Computed values

SevenNet-0 (machine-learned potential) predicts that tetragonal barium strontium niobium oxide (BaSrNb2O6) [P4/mmm] has a volume of 14 Å³/atom.
PET-OMat-S (machine-learned potential) predicts that cubic In-Ru compound InRu [Pm-3m] has a volume of 17 Å³/atom.
DFT-LDA predicts that simple cubic As has a volume of 19 Å³/atom. Experimentally, As (R-3m) has a volume of 21.30 Å³/atom (4 K, diffraction).
r2SCAN meta-GGA gives orthorhombic titanium niobium vanadium silicide (Ti2NbVSi8) [C222] a volume of 14 Å³/atom.
PET-OMat-S (machine-learned potential) predicts that tetragonal LaSbTe [P4/nmm] (biaxial ε_∥ = -1.6%, (110) plane) has a volume of 31 Å³/atom.
CHGNet 0.3.0 (machine-learned potential) predicts that orthorhombic zirconium oxide (ZrO2) [Pca21] (biaxial ε_∥ = -3%, (001) plane) has a volume of 11 Å³/atom. Experiment gives unstrained ZrO2 (Pca21) a volume of 11.28 Å³/atom (diffraction).
PET-OMAD-S (machine-learned potential) predicts that cubic tungsten molybdenum oxide (WMoO6) [Fm-3m] has a volume of 14 Å³/atom.
optB88-vdW gives A-type Lu2O3 a volume of 13 Å³/atom. Experiment gives Lu2O3 (I213) a volume of 14.02 Å³/atom (diffraction).
DFT (PBE) gives In5BN6 [Cm] a volume of 14 Å³/atom.
DFT (PBE) predicts that alpha-Ga4GeO8 has a volume of 11 Å³/atom. Measurements on Ga4GeO8 (C2/m) find a volume of 10.84 Å³/atom (diffraction).
r2SCAN meta-GGA predicts that B2 MgAu has a volume of 17 Å³/atom. When it is measured, the volume is 17.48 Å³/atom (diffraction).
PET-MAD-S 1.6 (machine-learned potential) predicts that hexagonal NbSiC2 [P63mc] has a volume of 12 Å³/atom.
PET-OMat-S (machine-learned potential) gives HfZrTi2O8 [Pmmm] (+2% biaxial strain in the (001) plane) a volume of 12 Å³/atom.
revPBE+D3(BJ) gives hexagonal Cu3PSb [P-6m2] (at a pressure of 15 GPa) a volume of 16 Å³/atom.
DFT-LDA gives hexagonal WMoS2Te2 [P-6m2] a volume of 20 Å³/atom.
DFT (PBE) gives high quartz (SiO2) (at a pressure of 6 GPa) a volume of 14 Å³/atom. Measurements on SiO2 (P6222) at ambient pressure find a volume of 13.23 Å³/atom (diffraction).
PET-MAD-S 1.6 (machine-learned potential) gives orthorhombic niobium nickel silicide (NbNiSi4) [Amm2] (at a pressure of 4 GPa) (remark: doubtful: it relaxed to a cell whose proportions differ from the given one's by over 8%) a volume of 13 Å³/atom.
PET-OMAD-S+D3(BJ) (machine-learned potential) predicts that orthorhombic Ga2HfZrP4F2 [Imm2] (at a pressure of 2 GPa) has a volume of 18 Å³/atom.
DFT-LDA gives cubic Li-Pd-Sn compound LiPd2Sn [Fm-3m] a volume of 15 Å³/atom. Experimentally, it has a volume of 15.36 Å³/atom (diffraction).
PBE+D3(BJ) predicts that trigonal cadmium mercury zinc sulfide (CdHgZnS3) [P3m1] (biaxial ε_∥ = +1%, (0001) plane) has a volume of 24 Å³/atom.
GFN1-xTB (tight binding) predicts that rhombohedral In2Ga2P3As [R3m] has a volume of 24 Å³/atom.
SevenNet-0 (machine-learned potential) gives tetragonal Ir-Rh-Ni-Al compound Ir2RhNiAl4 [P4mm] (biaxial ε_∥ = +2.25%, (001) plane) a volume of 13 Å³/atom.
PW91 gives trigonal lithium indium telluride (LiInTe2) [P3m1] (biaxial ε_∥ = +1.5%, (0001) plane) a volume of 35 Å³/atom.
r2SCAN meta-GGA predicts that hexagonal MgZnGeSb2 [P-6m2] has a volume of 26 Å³/atom.
MACE-MPA-0+D3(BJ) (machine-learned potential) predicts that rhombohedral MgZnNBr [R3m] (at a pressure of 1 GPa) has a volume of 14 Å³/atom.
PET-MAD-S 1.6 (machine-learned potential) predicts that In2Si2O7 [C2/m] (at 5 GPa) has a volume of 12 Å³/atom. In experiments on In2Si2O7 (C2/m) at ambient pressure, the volume is 11.89 Å³/atom (300 K, diffraction).
PET-OMAD-S+D3(BJ) (machine-learned potential) predicts that Al4S3Se3 [P2/m] has a volume of 19 Å³/atom.
DFT-LDA gives monoclinic lithium copper oxide (Li2CuO2) [C2/c] (uniaxial strain ∥ [100]: -1.5%) a volume of 10 Å³/atom. When unstrained Li2CuO2 (Immm) is measured, the volume is 9.80 Å³/atom (diffraction).
DFT (PBEsol) gives rhombohedral Ca-Zr-Pd-Bi compound CaZrPd4Bi2 [R-3m] (biaxial ε_∥ = +1%, (0001) plane) a volume of 20 Å³/atom.
DFT-LDA gives monoclinic aluminum indium gallium nitride (AlIn2Ga3N6) [Cm] (uniaxial strain ∥ [100]: +1.5%) a volume of 12 Å³/atom.
PET-OMAD-S (machine-learned potential) predicts that tetragonal Hf2SnSiO8 [I-4m2] (uniaxial strain ∥ [110]: +1.2%) has a volume of 12 Å³/atom.
DFT (PBEsol) predicts that orthorhombic Mn-Co-Pt compound Mn2Co3Pt [Cmmm] has a volume of 12 Å³/atom.